Calculated properties

r2SCAN predicts that monoclinic SrCaFeN2 (strontium calcium iron nitride) (C2/m) (uniaxially strained by -1.5% along [100]) has a net magnetization of 0.00 μ_B/atom.
PET-OMat-S (machine-learned potential) gives tetragonal Ca-Co-Ga compound CaCo2Ga2 (I4/mmm) a lowest zone-center optical phonon frequency (negative if imaginary) of 87.35 cm-1.
PET-MAD-S 1.6 (machine-learned potential) gives monoclinic Au-Ga compound AuGa (P21/m) (lattice parameters set to AuAl values) (remark: doubtful: it relaxed to a cell whose proportions differ from the given one's by over 8%) a compression modulus of 101 GPa.
r2SCAN+D3(BJ)-ATM predicts that triclinic C6H12Se2 (P-1) (pressurized to 1 GPa) has a volume of 9.6 Å³ per atom.
LDA predicts that tetragonal Cr-Rh-Ni-Al compound CrRh4NiAl2 (P4/mmm) has a net magnetization of 0.41 μ_B/atom.
HSE06 gives InAlSbAs (Pmm2) (remark: doubtful: it includes the strain energy of another functional's geometry) a heat of formation of -0.34 eV per atom.
TM gives monoclinic Ti3Si2O (C2/m) a calculated band-gap energy of 0.00 eV.
LDA predicts that orthorhombic BaBiLiSSe2 (Cmcm) has an effective mass of electrons of 0.27 mₑ.
PBEsol gives SrCaZnS3 (Cmcm) a directionally averaged hole effective mass (harmonic mean) of 0.582 mₑ.
PBEsol predicts that tetragonal Mo-Rh-Al compound MoRh3Al2 (P4/mmm) (remark: doubtful: the average over energy may be far from the value at the Fermi level itself, and can even change the other way) has a density of states within about 0.2 eV of the Fermi energy of 0.385 states/eV per atom.
r2SCAN+rVV10 predicts that In4Ga2P5As (P3m1) has a calculated direct gap E_g,dir of 0.490 eV.
r2SCAN predicts that monoclinic Y4SbTe3S (Cm) has a density of 5.384 g/cm^3, an average distance from each atom to its closest neighbor of 2.949 angstrom, a lattice constant a of 14.18 angstrom, a cell length b of 4.235 angstrom, a c of 10.46 angstrom and a lattice parameter β (conventional cell) of 118.8 °.
sX-LDA gives trigonal GaAl5P5As (P3m1) (-3.6% isotropic strain within the (0001) plane) a calculated direct gap E_g,dir of 2.380 eV.
r2SCAN predicts that monoclinic CoTi2S4 (cobalt titanium sulfide) (C2/m) (pressurized to 2 GPa) has a lattice constant a of 12.40 angstrom, a cell length b of 3.347 angstrom, a c of 5.794 angstrom, a density of 4.396 g/cm^3, an average distance from each atom to its closest neighbor of 2.325 angstrom and a shortest Ti–neighbor distance in the first coordination shell of 2.392 angstrom. When CoTi2S4 (C2/m) is measured, b = 3.404 Å (neutron powder diffraction, on the paper's own axes).
PBEsol gives orthorhombic Pd12Sn3Sb (palladium tin antimonide) (Fmm2) a heat of formation of -0.49 eV per atom.
rev-vdW-DF2 predicts that trigonal ZrSnPtS6 (zirconium tin platinum sulfide) (P3m1) has a directionally averaged hole effective mass (harmonic mean) of 1.322 mₑ.
r2SCAN gives orthorhombic YScGaN3 (yttrium scandium gallium nitride) (Imm2) (pressurized to 7.5 GPa) an effective mass of electrons of 0.37 mₑ.
PBEsol gives L12 CoPt3 a density of states within about 0.2 eV of the Fermi energy of 1.369 states/eV per atom, an average electron speed at the Fermi level of 3.365 10⁵ m/s, a DOS spin polarization near E_F of -39.89 %, a highest spin moment of any atom of 1.903 Bohr magnetons, a magnetocrystalline anisotropy energy E_MCA (positive favors an easy axis) of 0.000 meV/atom and a magnetocrystalline anisotropy energy density (positive for an easy axis) of 0.000 MJ/m³. Experiment gives it an ordered moment of 1.64 μB (for Co, polarized neutron diffraction). Experiment gives CoPt3 (phase not stated) a magnetic anisotropy constant of 0.38 MJ/m³ (uniaxial perpendicular Ku, polycrystalline MBE film grown on silica at 300 C).
HSE06 gives rock-salt zinc oxide (Fm-3m) a lattice constant a of 4.274 angstrom, a density of 6.921 g/cm^3, an average distance from each atom to its closest neighbor of 2.137 angstrom, a shortest O–neighbor distance in the first coordination shell of 2.137 angstrom and a longest center-to-vertex distance in the O coordination polyhedron of 2.137 angstrom. Measurements on it find a = 4.28 Å (rock salt, high-pressure allotrope) and a density of 6.91 g/cm³ (rock salt).
BEEF-vdW gives cubic Zr-Mn-Co-Sn compound ZrMnCoSn (F-43m) a volume of 15.5 Å³ per atom.
r2SCAN predicts that Ir2Ni (P-3m1) has a density of 18.56 g/cm^3, an average distance from each atom to its closest neighbor of 2.570 angstrom, a lattice constant a of 2.687 angstrom, a c of 6.338 angstrom and an average Ir-site bond length (12 nearest neighbors) of 2.667 angstrom.
r2SCAN gives monoclinic CuAsSe4 (C2/m) (+1.8% shear, axes [100] and [010]) a density of states within about 0.2 eV of the Fermi energy of 0.481 states/eV per atom.
LAK gives MnP-type nickel monosilicide a density of states within about 0.2 eV of the Fermi energy of 0.265 states/eV per atom.
PBEsol predicts that AuSi (P63/mmc) has a density of states within about 0.2 eV of the Fermi energy of 0.380 states/eV per atom, an average electron speed at the Fermi level of 8.569 10⁵ m/s, a Hill-averaged shear modulus G_H of 21.15 GPa, a polycrystalline Young's modulus (Hill) of 60.03 GPa, a C11 of 149.7 GPa and a C12 of 116.4 GPa.
PBEsol predicts that cubic LiPd2Sb (lithium palladium antimonide) (Fm-3m) has a volume of 15.5 Å³ per atom.
r2SCANh predicts that 4H-germanium (+1.5% shear, axes [11-20] and [1-100]) has a threshold energy for strong absorption (10 per micrometer) of 2.159 eV, an Im(ñ) at 589 nm of 0.408, an index of refraction n for 193 nm light of 1.295 and an Im(ñ) at 193 nm of 2.968. Measurements on unstrained Ge (diamond, Fd-3m) find a refractive index of 4 (298 K).
PET-OMAD-S (machine-learned potential) gives Ag5Cu3 (P2/m) (+0.8% biaxial strain in the (001) plane) a volume of 14.8 Å³ per atom.
Stillinger-Weber (force field) predicts that Hg4STe3 (R3m) has a volume of 31.3 Å³ per atom.
PBEsol gives rhombohedral Gd6UO12 (gadolinium uranium oxide) (R-3) a density of 8.356 g/cm^3, an average distance from each atom to its closest neighbor of 2.182 angstrom, a lattice constant a of 10.00 angstrom, a c of 9.455 angstrom and an average Gd-site bond length (7 nearest neighbors) of 2.374 angstrom.
PBEsol gives MAX-phase Mo2GaC (uniaxially strained by -0.8% along [0001]) a calculated band-gap energy of 0.00 eV. When unstrained Mo2GaC (P63/mmc) is measured, the band gap is 0 eV (a metal, no gap).
HSE06 predicts that cubic Ta-Zn compound Ta3Zn (Pm-3n) (lattice parameters set to Ta3Au values) (remark: doubtful) has a density of states within about 0.2 eV of the Fermi energy of 0.826 states/eV per atom.
HSE06 gives trigonal In4NPSb2 (P3m1) (lattice parameters set to In4NPAs2 values) a calculated band-gap energy of 0.00 eV.